Simulation summary

compound	symmetry	system	functional	remark	result	lab value
ordered W0.5Mo0.5Si2	No. 3	+1.5% biaxial strain in the (001) plane	HSE06	-	calculated bandgap 0.39 eV	-
Sc2AlN3	No. 164	P3m1 order with 17% unlike pairs	PBE0	-	calculated bandgap 1.86 eV	-
Hf5Al2C3	No. 166	-3.6% uniaxial strain along [11-20]	PET-OMAD-S (machine-learned potential)	-	E_strained − E_unstrained 16.37 meV per atom; σ_uniaxial (tensile > 0) -9.505 GPa	-
Cs2Se	No. 194	at 2 GPa	LDA	-	me* 0.31 m_0	-
RuNiSi2	No. 4	-1% uniaxial strain along [001]	PBEsol	without LO-TO splitting	top zone-centre optical mode 443 cm^-1	-
CdCo2O3	No. 12	-1% biaxial strain in the (001) plane	PET-OMat-S (machine-learned potential)	doubtful	average volume per atom 11.0 Å³ per atom	-
CoCu2	No. 225	-	EAM (force field)	-	frequency of the lowest Γ-point optical mode (negative values denote imaginary frequencies) 181.4 cm^-1	-
TaInS2	No. 187	+0.5% uniaxial strain along [1-100]	PBE	-	DOS near EF (about ±0.2 eV) 0.314 states/eV per atom; Fermi-surface average of vF 5.079 10⁵ m/s; E_strained − E_unstrained 0.222 meV per atom; σ_uniaxial (tensile > 0) 0.634 GPa	-
ordered Ge0.2Si0.8	No. 166	-	PBE	-	heat of formation 0.01 eV/atom	-
FeCo2Ni4	No. 166	-	PBEsol	-	DOS near EF (about ±0.2 eV) 1.092 states/eV per atom; near-EF spin polarization -67.42 %; maximum local spin moment 2.409 μ_B	-
NaMgHI2	No. 10	-	PBEsol	-	average of the 2 shortest interatomic distances from the I site 2.962 angstrom	-
rock-salt LiCl	-	+1% biaxial strain in the (001) plane	r2SCAN	without LO-TO splitting	top zone-centre optical mode 212 cm^-1	LiCl (Fm-3m): highest zone-centre phonon 201 cm⁻¹ (film, far-infrared transmission)
Ta3Ni3Ge2Si	No. 174	-	r2SCAN	doubtful: it includes the strain energy of another functional's geometry	heat of formation -0.44 eV/atom	-
SnGe4STe4	No. 160	+1.5% uniaxial strain along [11-20], other dimensions held	rev-vdW-DF2	-	E_strained − E_unstrained 1.546 meV per atom; σ_uniaxial (tensile > 0) 1.293 GPa	-
WVN2	No. 194	-	PBE	-	unit-cell edge length a 2.799 angstrom; lattice constant c 11.14 angstrom; density ρ 11.55 g/cc; mean NN distance 2.105 angstrom; min. N–1NN distance 2.076 angstrom; maximum distance from N to its first-shell neighbors 2.193 angstrom	-
K4AgCl5	Immm	-	PET-OMat-S (machine-learned potential)	-	average volume per atom 30.0 Å³ per atom	-
In2AsSb	P-4m2	-	PET-MAD-S 1.6 (machine-learned potential)	-	heat of formation -0.29 eV/atom	-
ordered W0.5Mo0.5S2	-	two-dimensional crystal	r2SCAN	-	valence band maximum below the vacuum level 6.01 eV	-
In2GaAlSb4	No. 115	-	SevenNet-l3i5 (machine-learned potential)	-	frequency of the lowest Γ-point optical mode (negative values denote imaginary frequencies) 34.35 cm^-1	-
TiMo7	No. 12	-	r2SCAN	-	DOS near EF (about ±0.2 eV) 0.470 states/eV per atom	-
YSc2InN4	No. 10	+3.6% biaxial strain in the (001) plane, other dimensions held	r2SCAN	-	reciprocal of the direction-averaged inverse hole effective mass 0.420 m_0; E_strained − E_unstrained 43.85 meV per atom; average in-plane stress (tensile positive) 14.72 GPa	-
cubic BaNbO3	-	+1.5% uniaxial strain along [110], other dimensions held	PBE	-	DOS near EF (about ±0.2 eV) 0.264 states/eV per atom; E_strained − E_unstrained 2.725 meV per atom; σ_uniaxial (tensile > 0) 4.043 GPa	-
β-PbF2	-	-	PET-OMat-S (machine-learned potential)	-	average volume per atom 18.0 Å³ per atom	volume 18.02 Å³/atom (diffraction)
SiSn	R3m	-0.5% biaxial strain in the (0001) plane	PBEsol	-	DOS near EF (about ±0.2 eV) 0.139 states/eV per atom; average in-plane stress (tensile positive) -0.593 GPa	-